{"formula": "C5H14ClN3", "sg": "#14", "case": "P = 2 GPa", "xc": "HSE06+D3", "V/N [Å^3/atom]": 8, "observed": "C5H14ClN3 (P21/c) at ambient pressure: volume = 8.91 Å³/atom (120 K, diffraction)"}
{"formula": "HfZr2Rh3", "sg": "#71", "case": "-1% biaxial strain parallel to (001)", "xc": "PBEsol", "V/N [Å^3/atom]": 17}
{"formula": "Co2AgS4", "sg": "Fd-3m", "xc": "PBEsol", "V/N [Å^3/atom]": 16}
{"formula": "ordered Hf0.5Zr0.5Fe2", "sg": "#216", "xc": "LDA", "remark": "doubtful", "V/N [Å^3/atom]": 13}